DFT results

As1 Ga3 In1 P3 (space group No. 160), -1% biaxial strain parallel to (0001); hybrid DFT (HSE06); lattice parameter a 3.930 Å; length of lattice vector c 39.39 Å; density 4.651 g/cm^3; average distance from each atom to its closest neighbor 2.405 Å; smallest first-neighbour distance of gallium 2.370 Å; longest Ga–neighbour distance in the first coordination sphere 2.440 Å
S5 Se5 Sn2 Ti3 (space group No. 156), at 2 gigapascals; r2SCAN+D3(BJ); lattice parameter a 3.563 Å; length of lattice vector c 28.77 Å; density 4.914 g/cm^3; average distance from each atom to its closest neighbor 2.522 Å; smallest first-neighbour distance of tin 2.540 Å; longest Sn–neighbour distance in the first coordination sphere 2.636 Å
hexagonal close-packed Ir, +1.2% biaxial strain parallel to (11-20); DFT (r2SCAN); lattice parameter a 2.749 Å; length of lattice vector c 4.473 Å; density 22.03 g/cm^3; average distance from each atom to its closest neighbor 2.707 Å; smallest first-neighbour distance of iridium 2.707 Å; longest Ir–neighbour distance in the first coordination sphere 2.749 Å [measured: unstrained Ir (Fm-3m): density = 22.5 g/cm³ (given as specific gravity)]
Al5 As4 Sb1 (space group No. 119), -0.5% [001] uniaxial strain; DFT (r2SCAN); lattice parameter a 4.095 Å; length of lattice vector c 28.70 Å; density 3.838 g/cm^3; average distance from each atom to its closest neighbor 2.487 Å; smallest first-neighbour distance of aluminum 2.472 Å; longest Al–neighbour distance in the first coordination sphere 2.615 Å
Cd1 Pb2 Sn1 Te4 (space group No. 99); DFT (r2SCAN); lattice parameter a 4.534 Å; length of lattice vector c 12.71 Å; density 7.351 g/cm^3; average distance from each atom to its closest neighbor 3.086 Å
TiFeIrIn (space group F-43m); DFT (r2SCAN); lattice parameter a 6.179 Å; density 11.56 g/cm^3; average distance from each atom to its closest neighbor 2.676 Å
ferroelectric LiNbO3 (space group No. 161), -2% biaxial strain parallel to (0001); DFT (r2SCAN); lattice parameter a 5.035 Å; length of lattice vector c 14.05 Å; density 4.775 g/cm^3; average distance from each atom to its closest neighbor 1.898 Å; smallest first-neighbour distance of lithium 1.997 Å; longest Li–neighbour distance in the first coordination sphere 2.212 Å [measured: unstrained LiNbO3 (R3c): a = 5.151, c = 13.869 Å (293 K, diffraction), density = 4.648 g/cm³ (single crystal, 298 K, congruent composition, Li/Nb = 0.940)]
O2 S1 (space group No. 4), at 1.5 gigapascals; HSE06+D3; lattice parameter a 3.882 Å; b 4.258 Å; length of lattice vector c 6.206 Å; density 2.122 g/cm^3; average distance from each atom to its closest neighbor 1.423 Å; smallest first-neighbour distance of oxygen 1.423 Å [measured: O2 S1 (phase not stated) at ambient pressure: density = 1.9 g/cm³]
GeSi5C2 (space group Pmm2); DFT (r2SCAN); lattice parameter a 3.465 Å; b 3.471 Å; length of lattice vector c 9.896 Å; density 3.308 g/cm^3; average distance from each atom to its closest neighbor 2.098 Å; smallest first-neighbour distance of silicon 1.981 Å
Al5 As3 In2 Sb4 (space group No. 160); hybrid DFT (HSE06); lattice parameter a 4.302 Å; length of lattice vector c 73.62 Å; density 4.543 g/cm^3; average distance from each atom to its closest neighbor 2.566 Å; smallest first-neighbour distance of antimony 2.647 Å; longest Sb–neighbour distance in the first coordination sphere 2.826 Å
Au3 Ba1 Si1 (space group No. 107); DFT (r2SCAN); lattice parameter a 4.713 Å; length of lattice vector c 10.19 Å; density 11.09 g/cm^3; average distance from each atom to its closest neighbor 2.667 Å
Hf2 N6 Ti3 Zr1 (space group No. 12), +0.8% [100] uniaxial strain; DFT (r2SCAN); lattice parameter a 5.455 Å; b 9.358 Å; length of lattice vector c 5.352 Å; density 8.732 g/cm^3; average distance from each atom to its closest neighbor 2.173 Å; smallest first-neighbour distance of hafnium 2.224 Å
Ir3Ga2Al (space group P4/mmm), -0.75% biaxial strain in the (001) plane; DFT (r2SCAN); lattice parameter a 2.992 Å; length of lattice vector c 9.165 Å; density 15.04 g/cm^3; average distance from each atom to its closest neighbor 2.605 Å; smallest first-neighbour distance of iridium 2.594 Å; longest Ir–neighbour distance in the first coordination sphere 2.618 Å
Li4 P2 Sr1 (space group No. 166); DFT (PBEsol); lattice parameter a 4.252 Å; length of lattice vector c 23.26 Å; density 2.425 g/cm^3; average distance from each atom to its closest neighbor 2.585 Å
Al4 C1 O4 (space group No. 36); DFT (r2SCAN); lattice parameter a 5.738 Å; b 8.538 Å; length of lattice vector c 9.095 Å; density 2.742 g/cm^3; average distance from each atom to its closest neighbor 1.799 Å; average distance between Al and its 4 nearest neighbours 1.837 Å [measured: a = 5.76, b = 8.537, c = 9.121 Å (diffraction, on the paper's own axes)]
Ag1 Cu4 Sn1 (space group No. 216); DFT (PBEsol); lattice parameter a 6.939 Å; density 9.559 g/cm^3; average distance from each atom to its closest neighbor 2.590 Å
As4 Ba1 Ge4 Sr1 (space group No. 10); r2SCAN+rVV10; lattice parameter a 6.972 Å; b 4.035 Å; length of lattice vector c 8.996 Å; density 5.533 g/cm^3; average distance from each atom to its closest neighbor 2.720 Å; cell angle beta (conventional cell) 104.9 °
Ga1 P1 S1 Se3 (space group No. 1); DFT (r2SCAN); lattice parameter a 5.767 Å; b 5.861 Å; length of lattice vector c 6.112 Å; density 3.960 g/cm^3; average distance from each atom to its closest neighbor 2.180 Å
Mg2 O5 Zn3 (space group No. 139), +1% biaxial strain parallel to (001); DFT (r2SCAN); lattice parameter a 3.035 Å; length of lattice vector c 21.02 Å; density 5.568 g/cm^3; average distance from each atom to its closest neighbor 2.098 Å; smallest first-neighbour distance of zinc 2.097 Å; longest Zn–neighbour distance in the first coordination sphere 2.146 Å
Cd7 Mg1 S1 Se7 (space group No. 156), -1.5% biaxial strain parallel to (0001); hybrid DFT (HSE06); lattice parameter a 4.245 Å; length of lattice vector c 28.43 Å; density 5.223 g/cm^3; average distance from each atom to its closest neighbor 2.608 Å; smallest first-neighbour distance of selenium 2.579 Å; longest Se–neighbour distance in the first coordination sphere 2.661 Å
Mg1 N4 Th2 Zn1 (space group No. 25); DFT (r2SCAN); lattice parameter a 3.689 Å; b 4.230 Å; length of lattice vector c 8.060 Å; density 8.050 g/cm^3; average distance from each atom to its closest neighbor 2.242 Å
Mg3 O4 Zn1 (space group No. 221); DFT (r2SCAN); lattice parameter a 4.218 Å; density 4.475 g/cm^3; average distance from each atom to its closest neighbor 2.109 Å; minimum distance from Zn to any other atom 2.109 Å
Cu1 S3 Sr1 Y1 (space group No. 63); DFT (r2SCAN); lattice parameter a 3.935 Å; b 13.00 Å; length of lattice vector c 10.22 Å; density 4.272 g/cm^3; average distance from each atom to its closest neighbor 2.511 Å
In1 N4 Sc1 Y2 (space group No. 99), -2% biaxial strain parallel to (001); DFT (r2SCAN); lattice parameter a 3.311 Å; length of lattice vector c 9.607 Å; density 6.207 g/cm^3; average distance from each atom to its closest neighbor 2.292 Å; smallest first-neighbour distance of scandium 2.245 Å; longest Sc–neighbour distance in the first coordination sphere 2.341 Å